DFT (r2SCAN) gives Ca2Zr3O8 in C2/m an ion-clamped dielectric constant (r²SCAN) of 3.73.

DFT (r2SCAN) gives monoclinic KNdW2O8 in C2/m an ion-clamped dielectric constant (r²SCAN) of 3.86.

DFT (r2SCAN) gives trigonal Sc4In2O9 in P-3c1 an ion-clamped dielectric constant (r²SCAN) of 4.33.

DFT (r2SCAN) predicts that rhombohedral MgZrO3 in R-3 has an ion-clamped dielectric constant (r²SCAN) of 3.86.

DFT (r2SCAN) gives tetragonal Pb2ZrTiO6 in I4mm an ion-clamped dielectric constant (r²SCAN) of 6.02. Measurements on PbZr0.5Ti0.5O3 (perovskite, P4mm) find an electronic permittivity of 5.64 (film, spectroscopic ellipsometry).

DFT (r2SCAN) gives monoclinic Ga2Se5 in C2/m an ion-clamped dielectric constant (r²SCAN) of 8.78.

DFT (r2SCAN) predicts that rhombohedral BiScO3 in R3c has an ion-clamped dielectric constant (r²SCAN) of 5.43.

DFT (r2SCAN) predicts that triclinic K2In2B2P4O16(OH)2 in P-1 has an ion-clamped dielectric constant (r²SCAN) of 2.58.

DFT (r2SCAN) gives Ca2GeO4 in I41/acd an ion-clamped dielectric constant (r²SCAN) of 3.69.

DFT (r2SCAN) predicts that Mg2Cd3Se5 in I-4m2 has an ion-clamped dielectric constant (r²SCAN) of 5.42.

DFT (r2SCAN) predicts that orthorhombic Bi3InO7 in C2221 has an ion-clamped dielectric constant (r²SCAN) of 25.90.

DFT (r2SCAN) predicts that monoclinic Pb3TiO5 in P21/m has an ion-clamped dielectric constant (r²SCAN) of 5.82.

DFT (r2SCAN) gives monoclinic Ga3AsTeSe2 in Cm an ion-clamped dielectric constant (r²SCAN) of 8.96.

DFT (r2SCAN) predicts that Ga2SbP in I-42d has an ion-clamped dielectric constant (r²SCAN) of 12.23.

DFT (r2SCAN) gives tetragonal Ba3Ho2O6 in I4/mmm an ion-clamped dielectric constant (r²SCAN) of 3.87.

DFT (r2SCAN) predicts that Mg2HgZn2Se5 in C2 has an ion-clamped dielectric constant (r²SCAN) of 5.94.